At the rev-vdW-DF2 level, body-centered cubic Si (Im$\bar{3}$m) shows a calculated bandgap energy of 0.00 eV. Measurements on Si (Fd-3m) find a band gap of 1.1 eV (bulk).
At the DFT-LDA level, monoclinic Sn$_{4}$AsF$_{4}$Cl (Cm) (pressure: 4.5 GPa) (remark: doubtful: the gap is so narrow that the bands may be crossed or inverted) shows a calculated bandgap energy of 0.04 eV.
According to DFT-LDA, monoclinic SnSSe (Cc) has a calculated bandgap energy of 1.34 eV. In the lab, SnSSe (alloy, P-3m1) shows a band gap of 1.59 eV (nanostructure, diffuse reflectance).
At the GGA-PBE level, orthorhombic CrSb (Cmcm) shows a calculated bandgap energy of 0.00 eV. In experiments on CrSb (P63/mmc), the band gap is 0 eV (metallic, no gap).